Relaxed structures from a DFT study of Cr on Al's site in AlSb (F-43m)

They can include metastable forms and reference structures, such as a clean host or a free molecule. Learned potentials proposed many of the starting structures, and made any amorphous part.

A periodic cell (Al63CrSb64, charge -2, atomic moments summing to 3.6 μB), relaxed in r2SCAN+rVV10:
128
Lattice="-12.3163 0 12.3163 0 12.3163 12.3163 -12.3163 12.3163 0" pbc="T T T"
Al -6.149 3.076 3.072
Sb -4.62 4.63 4.622
Sb -7.703 7.713 4.616
Sb -10.788 10.781 4.59
Sb -13.865 13.856 4.599
Al -9.254 9.26 6.145
Al -12.323 12.316 6.134
Al -15.388 15.392 6.15
Al -9.248 3.077 6.17
Al -6.159 6.174 6.16
Sb -7.699 4.631 7.7
Sb -10.776 7.704 7.693
Sb -4.616 7.713 7.704
Sb -13.861 10.778 7.69
Sb -7.701 10.785 7.695
Sb -16.939 13.865 7.697
Sb -10.785 13.853 7.69
Sb -13.862 16.944 7.698
Al -6.169 3.077 9.247
Al -9.25 6.158 9.25
Al -12.326 9.232 9.234
Al -6.148 9.262 9.25
Al -15.402 12.314 9.234
Al -9.241 12.321 9.24
Al -12.315 15.401 9.233
Al -15.383 18.495 9.252
Sb -10.776 4.599 10.775
Sb -13.856 7.685 10.779
Sb -7.695 7.706 10.774
Sb -16.943 10.774 10.775
Sb -10.784 10.772 10.781
Sb -4.593 10.781 10.786
Sb -20.034 13.856 10.769
Sb -13.862 13.861 10.776
Sb -7.692 13.852 10.785
Sb -16.937 16.946 10.774
Sb -10.778 16.944 10.778
Sb -13.851 20.045 10.78
Al -12.317 6.13 12.317
Al -6.164 6.157 12.324
Al -15.401 9.23 12.312
Al -9.235 9.234 12.325
Al -18.498 12.315 12.31
Al -12.322 12.318 12.322
Al -6.134 12.316 12.323
Al -15.402 15.402 12.322
Al -9.234 15.401 12.316
Al -12.316 18.499 12.316
Cr -12.322 24.6 12.315
Al -21.574 15.371 12.355
Al -15.385 21.563 12.37
Sb -20.041 10.78 13.846
Sb -23.106 13.852 13.843
Sb -20.012 16.934 13.841
Sb -13.859 4.598 13.858
Sb -16.942 7.699 13.86
Sb -10.779 7.686 13.856
Sb -13.862 10.771 13.861
Sb -7.691 10.78 13.86
Sb -16.945 13.853 13.852
Sb -10.778 13.861 13.862
Sb -4.599 13.856 13.865
Sb -13.855 16.945 13.855
Sb -7.699 16.944 13.863
Sb -16.951 20 13.856
Sb -10.78 20.045 13.851
Sb -13.873 23.088 13.871
Al -15.386 6.153 15.386
Al -12.312 9.23 15.401
Al -18.488 9.258 15.382
Al -15.401 12.32 15.402
Al -9.235 12.314 15.402
Al -21.582 12.36 15.367
Al -24.594 15.37 15.375
Al -18.49 15.392 15.396
Al -12.322 15.402 15.403
Al -21.554 18.454 15.395
Al -15.405 18.476 15.404
Al -9.251 18.496 15.384
Al -18.474 21.542 15.403
Al -12.371 21.564 15.382
Al -15.393 24.581 15.393
Sb -13.86 7.698 16.942
Sb -16.941 10.778 16.942
Sb -10.775 10.775 16.943
Sb -20.016 13.842 16.934
Sb -13.852 13.853 16.946
Sb -7.698 13.866 16.939
Sb -23.107 16.932 16.937
Sb -16.935 16.918 16.934
Sb -10.774 16.946 16.937
Sb -20.017 19.998 16.93
Sb -13.856 20 16.948
Sb -16.952 23.091 16.951
Al -15.381 9.257 18.489
Al -18.478 12.333 18.475
Al -12.31 12.315 18.498
Al -6.159 12.314 18.475
Al -21.554 15.39 18.461
Al -15.399 15.391 18.49
Al -24.624 18.469 18.471
Al -18.474 18.46 18.474
Al -12.327 18.474 18.479
Al -21.545 21.54 18.475
Al -15.403 21.541 18.472
Sb -13.847 10.781 20.042
Sb -16.939 13.841 20.015
Sb -10.77 13.855 20.035
Sb -20.015 16.918 20.013
Sb -13.842 16.934 20.011
Sb -23.092 19.999 19.999
Sb -16.93 19.997 20.017
Sb -19.998 23.088 19.998
Al -21.545 18.473 21.544
Al -18.476 21.539 21.545
Al -15.369 12.361 21.58
Al -18.465 15.391 21.554
Al -12.356 15.372 21.573
Al -15.396 18.452 21.554
Al -24.577 21.564 21.564
Al -21.556 24.581 21.556
Sb -13.846 13.854 23.103
Sb -16.94 16.933 23.107
Sb -20 19.998 23.092
Sb -23.079 23.09 23.078
Al -15.378 15.372 24.594
Al -18.473 18.47 24.624
Al -21.565 21.564 24.576

A periodic cell (Al63CrSb64, atomic moments summing to 2.7 μB), relaxed in r2SCAN+rVV10:
128
Lattice="-12.3163 0 12.3163 0 12.3163 12.3163 -12.3163 12.3163 0" pbc="T T T"
Al -3.068 0.007 3.072
Al -3.068 6.122 3.069
Al -9.241 6.164 3.076
Al -6.146 9.213 3.078
Al -12.313 9.255 3.083
Al -9.195 12.306 3.124
Al -12.289 15.37 3.084
Sb -4.618 4.604 4.619
Sb -7.696 7.686 4.623
Sb -10.765 10.77 4.639
Sb -13.847 13.852 4.629
Al -3.078 9.213 6.145
Al -6.157 0.016 6.159
Al -6.159 6.142 6.159
Al -9.24 9.214 6.173
Al -15.397 9.251 6.162
Al -12.309 12.314 6.17
Al -6.158 12.295 6.16
Al -15.389 15.395 6.164
Al -9.233 15.398 6.171
Sb -7.699 4.604 7.699
Sb -10.781 7.676 7.713
Sb -4.623 7.687 7.694
Sb -13.853 10.777 7.707
Sb -7.703 10.762 7.704
Sb -16.93 13.859 7.704
Sb -10.774 13.859 7.71
Sb -13.853 16.941 7.702
Al -9.241 0.012 9.242
Al -9.248 6.124 9.249
Al -3.076 6.164 9.24
Al -18.471 9.249 9.238
Al -12.319 9.227 9.242
Al -6.171 9.214 9.24
Al -15.392 12.319 9.243
Al -9.241 12.307 9.243
Al -3.124 12.304 9.192
Al -18.47 15.395 9.244
Al -12.314 15.404 9.244
Al -6.172 15.397 9.234
Sb -10.786 4.576 10.788
Sb -13.851 7.68 10.781
Sb -7.712 7.676 10.78
Sb -16.927 10.776 10.783
Sb -10.779 10.765 10.783
Sb -4.637 10.769 10.766
Sb -20.003 13.851 10.785
Sb -13.853 13.861 10.781
Sb -7.71 13.859 10.777
Sb -16.932 16.94 10.778
Sb -10.777 16.953 10.777
Sb -13.858 20.03 10.774
Cr -12.333 0.076 12.329
Al -12.315 6.133 12.318
Al -15.39 9.226 12.315
Al -9.24 9.225 12.32
Al -21.562 9.264 12.324
Al -3.082 9.253 12.313
Al -18.463 12.314 12.325
Al -12.316 12.314 12.317
Al -6.17 12.312 12.31
Al -21.542 15.377 12.336
Al -15.39 15.405 12.319
Al -9.244 15.406 12.315
Al -3.078 15.365 12.297
Al -18.47 18.476 12.32
Al -12.318 18.493 12.316
Al -6.161 18.474 12.312
Sb -13.843 4.574 13.847
Sb -4.628 13.848 13.85
Sb -13.843 23.095 13.842
Sb -16.92 7.675 13.853
Sb -10.778 7.68 13.854
Sb -19.995 10.772 13.87
Sb -13.85 10.765 13.854
Sb -7.705 10.774 13.854
Sb -23.033 13.818 13.896
Sb -16.923 13.859 13.858
Sb -10.78 13.861 13.854
Sb -20.002 16.936 13.863
Sb -7.7 16.94 13.855
Sb -13.856 16.953 13.856
Sb -16.941 20.03 13.856
Sb -10.777 20.029 13.859
Al -12.313 9.224 15.392
Al -6.155 9.253 15.4
Al -15.391 12.307 15.391
Al -9.241 12.318 15.391
Al -18.461 15.398 15.399
Al -12.319 15.405 15.389
Al -6.162 15.393 15.39
Al -21.546 18.472 15.399
Al -15.393 18.497 15.393
Sb -13.851 7.675 16.922
Sb -16.93 10.763 16.93
Sb -10.778 10.774 16.926
Sb -13.857 13.858 16.922
Sb -7.702 13.857 16.931
Sb -23.085 16.936 16.942
Sb -10.779 16.94 16.933
Sb -16.933 16.956 16.931
Sb -20.012 20.023 16.933
Sb -13.856 20.031 16.94
Sb -16.93 23.11 16.938
Sb -19.989 13.864 16.96
Al -9.23 9.251 18.473
Al -12.323 12.312 18.461
Al -15.401 15.398 18.459
Al -9.243 15.394 18.469
Al -24.626 18.477 18.481
Al -18.471 18.491 18.477
Al -12.321 18.475 18.472
Sb -13.869 10.771 19.994
Sb -10.784 13.849 20.001
Sb -16.959 13.865 19.989
Sb -13.863 16.931 20.003
Sb -20.016 16.956 20.016
Sb -23.092 20.038 20.014
Sb -16.929 20.023 20.021
Sb -20.011 23.107 20.017
Al -12.333 15.377 21.543
Al -12.321 9.263 21.558
Al -21.555 18.497 21.557
Al -15.396 18.467 21.553
Sb -13.897 13.818 23.029
Sb -16.938 16.926 23.09
Sb -20.015 20.037 23.099
Sb -23.117 23.129 23.115

A periodic cell (Al26CrSb27, charge -1, atomic moments summing to 3.2 μB), relaxed in r2SCAN+rVV10:
54
Lattice="9.2372 0 -9.2372 0 9.2372 -9.2372 9.2372 9.2372 0" pbc="T T T"
Al 15.402 15.391 -18.455
Al 12.294 12.31 -18.436
Sb 10.775 10.781 -16.924
Sb 13.847 13.854 -16.94
Sb 16.972 16.885 -16.946
Al 6.196 9.222 -15.419
Al 12.301 9.279 -15.405
Al 9.272 12.316 -15.404
Al 15.38 12.319 -15.382
Al 12.321 15.387 -15.386
Al 18.463 15.384 -15.381
Sb 10.779 7.708 -13.865
Sb 7.706 10.786 -13.864
Sb 13.854 10.763 -13.85
Sb 10.776 13.853 -13.853
Sb 16.929 13.858 -13.844
Sb 13.851 16.955 -13.848
Al 6.152 6.159 -12.307
Al 12.316 6.173 -12.311
Al 9.238 9.238 -12.316
Al 15.416 9.275 -12.306
Al 12.324 12.315 -12.315
Al 18.445 12.319 -12.312
Al 9.244 15.389 -12.322
Sb 10.783 4.612 -10.783
Sb 7.698 7.7 -10.764
Sb 13.878 7.703 -10.777
Sb 4.599 10.785 -10.77
Sb 10.778 10.779 -10.766
Sb 16.945 10.784 -10.794
Sb 7.686 13.855 -10.787
Sb 13.857 13.857 -10.767
Sb 10.741 16.898 -10.76
Al 15.419 12.309 -9.279
Al 12.302 15.396 -9.254
Cr 9.23 0.005 -9.233
Al 9.24 6.142 -9.236
Al 6.144 9.24 -9.233
Al 12.327 9.228 -9.236
Al 9.231 12.326 -9.236
Sb 7.695 4.608 -7.696
Sb 4.596 7.703 -7.699
Sb 10.78 7.687 -7.697
Sb 7.689 10.785 -7.695
Sb 13.883 10.773 -7.712
Sb 10.78 13.855 -7.69
Al 6.156 6.168 -6.171
Al 9.234 9.232 -6.162
Al 12.325 12.303 -6.169
Sb 4.612 4.627 -4.627
Sb 7.693 7.701 -4.616
Sb 10.765 10.785 -4.621
Al 6.147 3.073 -3.085
Al 12.274 9.236 -3.05

A periodic cell (Al26CrSb27, charge +1, net moment 2 μB), relaxed in HSE06:
54
Lattice="9.2372 0 -9.2372 0 9.2372 -9.2372 9.2372 9.2372 0" pbc="T T T"
Sb 10.739 10.759 -16.978
Sb 13.842 13.838 -16.933
Sb 16.873 16.9 -16.871
Al 12.309 9.244 -15.402
Sb 13.854 10.78 -13.857
Sb 10.778 13.838 -13.869
Sb 13.855 16.91 -13.856
Sb 10.78 7.715 -13.848
Sb 7.701 10.786 -13.837
Sb 16.93 13.841 -13.844
Al 6.171 6.157 -12.302
Al 9.239 9.24 -12.306
Al 15.397 9.244 -12.312
Al 12.315 12.311 -12.318
Sb 10.781 4.643 -10.779
Sb 7.701 7.702 -10.774
Sb 13.848 7.715 -10.777
Sb 4.641 10.786 -10.773
Sb 10.778 10.784 -10.778
Sb 13.867 13.84 -10.78
Sb 7.705 13.858 -10.769
Sb 10.844 16.901 -10.834
Sb 16.96 10.779 -10.747
Al 6.162 3.086 -9.193
Al 3.111 6.146 -9.202
Al 9.237 6.167 -9.235
Al 6.17 9.239 -9.235
Al 12.306 9.241 -9.236
Al 9.239 12.311 -9.235
Cr 9.226 18.36 -9.248
Sb 7.697 4.642 -7.69
Sb 4.63 7.715 -7.691
Sb 10.776 7.701 -7.698
Sb 7.696 10.784 -7.695
Sb 13.836 10.785 -7.696
Sb 10.772 13.858 -7.701
Al 3.078 3.098 -6.154
Al 9.207 3.076 -6.168
Al 12.304 6.152 -6.17
Al 9.237 9.24 -6.167
Al 6.157 12.311 -6.158
Al 6.128 0.055 -6.125
Al 0.029 6.147 -6.127
Al 6.155 6.172 -6.146
Sb 4.62 4.628 -4.618
Sb 7.7 7.715 -4.62
Sb 10.775 10.783 -4.633
Al 3.114 0.055 -3.106
Al 0.037 3.086 -3.073
Al 6.161 3.1 -3.078
Al 9.216 6.144 -3.105
Al 3.088 6.171 -3.085
Al 3.071 3.078 -0.037
Al 6.129 6.145 -0.027

A periodic cell (Al26CrSb27, net moment 3 μB), relaxed in HSE06:
54
Lattice="9.2372 0 -9.2372 0 9.2372 -9.2372 9.2372 9.2372 0" pbc="T T T"
Al 12.314 12.292 -18.441
Sb 10.84 10.726 -16.865
Sb 13.858 13.864 -16.935
Sb 16.923 16.951 -16.93
Al 9.241 6.181 -15.388
Al 9.272 12.295 -15.393
Sb 13.855 10.806 -13.857
Sb 10.779 13.863 -13.852
Sb 16.937 13.863 -13.855
Sb 13.858 16.935 -13.856
Sb 10.786 7.698 -13.836
Sb 7.709 10.789 -13.843
Al 12.299 6.13 -12.302
Al 6.164 6.16 -12.309
Al 9.24 9.236 -12.306
Al 6.165 12.327 -12.308
Al 12.313 12.325 -12.31
Sb 10.768 4.577 -10.765
Sb 7.707 7.693 -10.766
Sb 13.835 7.694 -10.787
Sb 16.87 10.71 -10.846
Sb 4.629 10.787 -10.765
Sb 10.772 10.788 -10.772
Sb 7.7 13.88 -10.777
Sb 13.857 13.861 -10.772
Sb 10.78 16.948 -10.791
Al 15.401 12.287 -9.257
Cr 9.24 0.066 -9.237
Al 9.239 6.133 -9.234
Al 3.084 6.181 -9.229
Al 15.388 6.177 -9.242
Al 6.166 9.234 -9.233
Al 12.309 9.236 -9.241
Al 9.236 12.333 -9.237
Sb 7.708 4.577 -7.704
Sb 4.636 7.697 -7.686
Sb 10.771 7.695 -7.704
Sb 7.701 10.787 -7.701
Sb 13.843 10.784 -7.702
Sb 10.774 13.879 -7.698
Al 3.072 3.092 -6.163
Al 6.171 6.13 -6.172
Al 12.313 6.16 -6.162
Al 9.233 9.234 -6.165
Al 6.163 12.326 -6.162
Al 6.155 0.04 -6.149
Al 3.124 9.229 -6.111
Sb 4.619 4.617 -4.617
Sb 7.685 7.695 -4.637
Sb 10.77 10.783 -4.63
Al 3.088 0.037 -3.084
Al 9.236 6.176 -3.091
Al 6.104 9.221 -3.131
Al 9.214 12.289 -3.076

A periodic cell (Al26CrSb27, charge -2, net moment 5 μB), relaxed in HSE06:
54
Lattice="9.2372 0 -9.2372 0 9.2372 -9.2372 9.2372 9.2372 0" pbc="T T T"
Al 12.291 12.289 -18.428
Al 15.407 15.413 -18.416
Sb 10.753 10.768 -16.957
Sb 13.846 13.843 -16.948
Sb 16.913 16.931 -16.909
Al 12.284 9.296 -15.427
Al 9.283 12.288 -15.419
Al 15.381 12.316 -15.383
Al 12.319 15.374 -15.392
Al 18.419 15.411 -15.405
Al 15.4 18.431 -15.397
Sb 10.774 7.704 -13.879
Sb 7.689 10.786 -13.869
Sb 13.853 10.755 -13.858
Sb 10.764 13.843 -13.865
Sb 13.857 16.927 -13.855
Sb 16.945 13.846 -13.848
Al 12.31 6.183 -12.305
Al 9.235 9.24 -12.332
Al 15.423 9.298 -12.287
Al 6.17 12.328 -12.304
Al 12.327 12.316 -12.33
Al 18.43 12.295 -12.293
Al 9.295 15.411 -12.303
Al 15.395 15.377 -12.317
Al 12.317 18.43 -12.312
Sb 10.784 4.606 -10.781
Sb 7.699 7.7 -10.775
Sb 13.881 7.707 -10.77
Sb 4.606 10.787 -10.784
Sb 10.775 10.78 -10.774
Sb 16.948 10.781 -10.761
Sb 13.863 13.845 -10.767
Sb 7.701 13.892 -10.771
Sb 10.805 16.928 -10.8
Al 15.416 12.296 -9.28
Al 12.308 15.409 -9.291
Al 9.238 6.139 -9.235
Al 6.142 9.239 -9.238
Al 12.333 9.242 -9.232
Al 9.239 12.338 -9.235
Cr 9.231 18.417 -9.249
Sb 7.692 4.606 -7.689
Sb 4.596 7.703 -7.699
Sb 10.777 7.699 -7.696
Sb 7.7 10.78 -7.698
Sb 13.872 10.788 -7.686
Sb 10.776 13.891 -7.697
Al 6.168 6.183 -6.161
Al 12.308 12.327 -6.163
Al 9.242 9.241 -6.139
Sb 4.62 4.636 -4.615
Sb 7.704 7.707 -4.591
Sb 10.787 10.787 -4.6

A periodic cell (Al26CrSb27, charge +3), relaxed in HSE06 with forces of up to 0.14 eV/Å left:
54
Lattice="9.2372 0 -9.2372 0 9.2372 -9.2372 9.2372 9.2372 0" pbc="T T T"
Sb 10.7 10.71 -17.03
Sb 16.954 16.96 -16.95
Sb 13.85 13.829 -16.938
Al 12.298 9.27 -15.408
Al 15.402 12.331 -15.397
Al 12.317 15.396 -15.39
Sb 10.778 7.695 -13.864
Sb 7.688 10.773 -13.857
Sb 13.856 10.771 -13.86
Sb 10.77 13.826 -13.859
Sb 13.854 16.921 -13.851
Sb 16.94 13.837 -13.849
Al 12.318 6.189 -12.32
Al 9.228 9.26 -12.324
Al 15.405 9.271 -12.301
Al 12.312 12.326 -12.309
Al 15.392 15.393 -12.315
Sb 10.781 4.633 -10.784
Sb 7.69 7.683 -10.782
Sb 13.865 7.689 -10.78
Sb 4.624 10.781 -10.789
Sb 10.775 10.752 -10.774
Sb 7.697 13.838 -10.778
Sb 13.859 13.83 -10.764
Sb 17.012 10.732 -10.71
Sb 10.763 16.965 -10.744
Al 6.167 3.082 -9.202
Al 3.092 6.156 -9.203
Al 9.233 6.181 -9.236
Al 6.151 9.264 -9.245
Al 12.325 9.257 -9.23
Al 9.24 12.331 -9.236
Cr 9.225 18.404 -9.248
Sb 7.693 4.625 -7.69
Sb 4.618 7.697 -7.687
Sb 10.783 7.678 -7.692
Sb 7.701 10.757 -7.697
Sb 13.852 10.771 -7.685
Sb 10.778 13.838 -7.69
Al 3.086 3.097 -6.155
Al 9.211 3.084 -6.17
Al 0.02 6.159 -6.151
Al 9.248 9.26 -6.15
Al 6.147 0.019 -6.149
Al 6.157 6.187 -6.147
Sb 4.616 4.622 -4.619
Sb 7.697 7.695 -4.607
Sb 10.789 10.774 -4.617
Al 3.094 0.026 -3.089
Al 0.031 3.091 -3.072
Al 6.159 3.107 -3.089
Al 9.222 6.162 -3.081
Al 3.066 3.092 -0.029
Al 6.153 6.16 -0.014

A periodic cell (Al26CrSb27, charge -3), relaxed in HSE06:
54
Lattice="9.2372 0 -9.2372 0 9.2372 -9.2372 9.2372 9.2372 0" pbc="T T T"
Al 12.323 12.305 -18.427
Al 15.476 15.462 -18.405
Sb 17.106 17.091 -17.12
Sb 13.871 13.89 -16.955
Sb 10.841 10.765 -16.88
Al 18.387 15.455 -15.481
Al 15.471 18.391 -15.475
Al 9.293 12.302 -15.404
Al 15.387 12.341 -15.391
Al 12.341 15.393 -15.389
Sb 10.766 7.675 -13.885
Sb 7.693 10.778 -13.886
Sb 13.861 10.773 -13.864
Sb 10.776 13.886 -13.863
Sb 16.956 13.874 -13.861
Sb 13.866 16.982 -13.864
Al 12.306 6.158 -12.313
Al 9.245 9.239 -12.342
Al 6.176 12.31 -12.313
Al 12.334 12.341 -12.34
Al 18.405 12.268 -12.302
Al 15.385 15.387 -12.34
Al 9.322 15.456 -12.262
Al 12.253 18.393 -12.264
Sb 10.78 4.582 -10.793
Sb 7.703 7.695 -10.783
Sb 13.884 7.684 -10.783
Sb 16.97 10.658 -10.764
Sb 4.6 10.78 -10.796
Sb 10.784 10.79 -10.787
Sb 7.695 13.902 -10.796
Sb 13.864 13.875 -10.769
Sb 10.607 17.088 -10.635
Al 15.429 12.267 -9.328
Al 12.241 15.456 -9.341
Cr 9.309 0.211 -9.19
Al 9.244 6.127 -9.246
Al 6.144 9.241 -9.244
Al 12.344 9.239 -9.248
Al 9.241 12.361 -9.248
Sb 7.695 4.582 -7.711
Sb 4.6 7.676 -7.725
Sb 10.781 7.696 -7.707
Sb 7.701 10.792 -7.706
Sb 13.889 10.782 -7.701
Sb 10.785 13.902 -7.704
Al 6.172 6.156 -6.187
Al 3.091 9.229 -6.157
Al 12.305 12.311 -6.189
Al 9.239 9.24 -6.146
Sb 4.62 4.614 -4.631
Sb 7.706 7.68 -4.611
Sb 10.791 10.784 -4.607
Al 6.171 9.26 -3.087

A periodic cell (Al26CrSb27, charge -3, net moment 4 μB), relaxed in HSE06:
54
Lattice="9.2372 0 -9.2372 0 9.2372 -9.2372 9.2372 9.2372 0" pbc="T T T"
Al 12.32 12.314 -18.429
Al 15.43 15.429 -18.425
Sb 13.871 13.877 -16.95
Sb 10.831 10.822 -16.896
Sb 16.954 16.964 -16.949
Al 12.321 9.273 -15.406
Al 9.297 12.313 -15.408
Al 15.39 12.321 -15.388
Al 12.332 15.391 -15.396
Al 18.426 15.42 -15.429
Al 15.421 18.436 -15.424
Sb 10.784 7.701 -13.885
Sb 7.706 10.789 -13.877
Sb 13.863 10.781 -13.863
Sb 10.777 13.876 -13.859
Sb 16.957 13.874 -13.867
Sb 13.866 16.963 -13.862
Al 12.319 6.168 -12.319
Al 9.25 9.228 -12.338
Al 15.413 9.283 -12.316
Al 6.18 12.319 -12.311
Al 12.339 12.321 -12.338
Al 18.425 12.304 -12.313
Al 9.302 15.426 -12.3
Al 15.396 15.384 -12.332
Al 12.305 18.437 -12.307
Sb 10.791 4.608 -10.797
Sb 7.704 7.703 -10.784
Sb 13.887 7.705 -10.789
Sb 4.613 10.79 -10.785
Sb 10.786 10.795 -10.793
Sb 16.919 10.798 -10.809
Sb 7.71 13.9 -10.78
Sb 13.86 13.874 -10.772
Sb 10.779 16.961 -10.779
Al 12.335 9.231 -9.257
Al 15.414 12.305 -9.304
Al 12.297 15.42 -9.302
Cr 9.268 0.08 -9.227
Al 9.242 6.13 -9.248
Al 6.15 9.229 -9.24
Al 9.241 12.323 -9.249
Sb 7.693 4.608 -7.7
Sb 4.604 7.699 -7.706
Sb 10.78 7.704 -7.71
Sb 7.697 10.796 -7.705
Sb 13.877 10.788 -7.714
Sb 10.775 13.894 -7.715
Al 6.17 6.167 -6.171
Al 9.233 9.232 -6.157
Al 12.304 12.312 -6.186
Sb 4.621 4.621 -4.631
Sb 7.703 7.705 -4.605
Sb 10.777 10.787 -4.614

A periodic cell (Al26CrSb27, charge +3, net moment 2 μB), relaxed in HSE06:
54
Lattice="9.2372 0 -9.2372 0 9.2372 -9.2372 9.2372 9.2372 0" pbc="T T T"
Sb 10.742 10.776 -16.976
Sb 13.847 13.82 -16.931
Sb 16.886 16.889 -16.884
Al 12.305 9.271 -15.407
Sb 10.774 7.705 -13.859
Sb 13.853 10.772 -13.859
Sb 10.781 13.82 -13.866
Sb 13.856 16.897 -13.854
Sb 7.686 10.78 -13.846
Sb 16.931 13.828 -13.848
Al 6.165 6.153 -12.309
Al 12.321 6.201 -12.323
Al 9.223 9.264 -12.318
Al 15.4 9.27 -12.31
Al 12.309 12.322 -12.309
Sb 10.784 4.645 -10.785
Sb 7.692 7.682 -10.781
Sb 13.859 7.699 -10.775
Sb 10.772 10.748 -10.771
Sb 4.634 10.781 -10.788
Sb 16.951 10.8 -10.753
Sb 7.702 13.836 -10.775
Sb 13.862 13.826 -10.78
Sb 10.835 16.889 -10.815
Cr 9.222 18.381 -9.252
Al 6.155 3.101 -9.186
Al 3.112 6.136 -9.196
Al 9.236 6.188 -9.237
Al 6.159 9.265 -9.248
Al 12.318 9.261 -9.223
Al 9.24 12.329 -9.235
Sb 7.692 4.644 -7.686
Sb 4.621 7.704 -7.695
Sb 10.782 7.676 -7.692
Sb 7.706 10.748 -7.7
Sb 13.842 10.778 -7.683
Sb 10.777 13.835 -7.693
Al 9.2 3.093 -6.165
Al 12.312 6.152 -6.161
Al 9.253 9.26 -6.153
Al 6.167 12.323 -6.163
Al 6.129 0.037 -6.128
Al 3.086 3.103 -6.146
Al 0.031 6.139 -6.13
Al 6.157 6.201 -6.146
Sb 4.617 4.634 -4.619
Sb 7.705 7.699 -4.608
Sb 10.789 10.776 -4.624
Al 3.111 0.037 -3.103
Al 0.043 3.098 -3.078
Al 6.152 3.113 -3.087
Al 9.219 6.14 -3.1
Al 3.074 3.096 -0.044
Al 6.131 6.139 -0.027

A periodic cell (Al26CrSb27, charge -3, net moment 4 μB), relaxed in HSE06:
54
Lattice="9.2372 0 -9.2372 0 9.2372 -9.2372 9.2372 9.2372 0" pbc="T T T"
Al 12.298 12.297 -18.427
Al 15.408 15.405 -18.422
Sb 10.769 10.779 -16.943
Sb 13.849 13.854 -16.94
Sb 16.917 16.928 -16.91
Al 12.295 9.284 -15.417
Al 9.284 12.296 -15.414
Al 15.381 12.311 -15.381
Al 12.313 15.379 -15.397
Al 18.428 15.402 -15.405
Al 15.4 18.436 -15.396
Sb 10.781 7.704 -13.875
Sb 7.699 10.786 -13.863
Sb 13.853 10.769 -13.858
Sb 10.77 13.854 -13.862
Sb 16.939 13.858 -13.852
Sb 13.857 16.928 -13.855
Al 12.313 6.169 -12.309
Al 9.247 9.23 -12.327
Al 15.415 9.288 -12.296
Al 6.17 12.319 -12.303
Al 12.33 12.312 -12.331
Al 18.427 12.3 -12.301
Al 9.289 15.405 -12.303
Al 15.4 15.38 -12.312
Al 12.313 18.434 -12.311
Sb 10.781 4.612 -10.782
Sb 7.702 7.71 -10.772
Sb 13.879 7.706 -10.777
Sb 4.609 10.785 -10.776
Sb 10.781 10.791 -10.779
Sb 16.934 10.792 -10.775
Sb 7.703 13.884 -10.77
Sb 13.86 13.858 -10.772
Sb 10.8 16.928 -10.793
Al 15.409 12.302 -9.282
Al 12.307 15.401 -9.282
Al 9.237 6.136 -9.238
Al 6.147 9.23 -9.228
Al 12.33 9.232 -9.244
Al 9.239 12.317 -9.235
Cr 9.229 18.443 -9.245
Sb 7.693 4.613 -7.692
Sb 4.599 7.704 -7.693
Sb 10.773 7.709 -7.702
Sb 7.695 10.79 -7.693
Sb 13.866 10.787 -7.696
Sb 10.776 13.88 -7.697
Al 6.166 6.169 -6.16
Al 12.309 12.316 -6.163
Al 9.23 9.23 -6.145
Sb 4.621 4.631 -4.616
Sb 7.697 7.707 -4.594
Sb 10.777 10.785 -4.607

A periodic cell (Al26CrSb27, charge +1, net moment 4 μB), relaxed in DD-RSH-CAM:
54
Lattice="9.2372 0 -9.2372 0 9.2372 -9.2372 9.2372 9.2372 0" pbc="T T T"
Sb 10.747 10.756 -16.969
Sb 13.831 13.831 -16.929
Sb 16.829 16.85 -16.829
Al 12.305 9.267 -15.409
Sb 10.786 7.719 -13.851
Sb 13.849 10.793 -13.862
Sb 10.781 13.832 -13.88
Sb 13.856 16.917 -13.854
Sb 7.705 10.791 -13.839
Sb 16.929 13.836 -13.838
Al 6.176 6.165 -12.299
Al 12.325 6.175 -12.32
Al 9.237 9.239 -12.31
Al 15.389 9.261 -12.321
Al 12.308 12.312 -12.312
Sb 10.885 16.852 -10.875
Sb 10.788 4.64 -10.775
Sb 7.704 7.706 -10.769
Sb 13.856 7.715 -10.779
Sb 4.64 10.792 -10.772
Sb 10.771 10.78 -10.771
Sb 16.922 10.803 -10.783
Sb 13.874 13.837 -10.783
Sb 7.707 13.873 -10.769
Al 15.356 6.14 -9.255
Cr 9.217 18.347 -9.254
Al 6.167 3.088 -9.191
Al 3.12 6.146 -9.198
Al 9.238 6.163 -9.236
Al 6.165 9.24 -9.236
Al 12.31 9.238 -9.238
Al 9.236 12.32 -9.237
Sb 7.701 4.641 -7.684
Sb 4.629 7.717 -7.685
Sb 10.772 7.705 -7.7
Sb 7.705 10.78 -7.701
Sb 13.835 10.785 -7.697
Sb 10.769 13.866 -7.702
Al 3.076 3.103 -6.156
Al 9.23 3.066 -6.18
Al 12.303 6.161 -6.171
Al 9.236 9.238 -6.161
Al 6.163 12.312 -6.165
Al 6.131 0.059 -6.123
Al 0.03 6.147 -6.118
Al 6.157 6.173 -6.144
Sb 4.62 4.629 -4.615
Sb 7.697 7.715 -4.612
Sb 10.775 10.786 -4.633
Al 3.114 0.059 -3.104
Al 0.035 3.086 -3.066
Al 6.167 3.105 -3.074
Al 9.226 6.14 -3.116
Al 3.06 3.067 -0.015
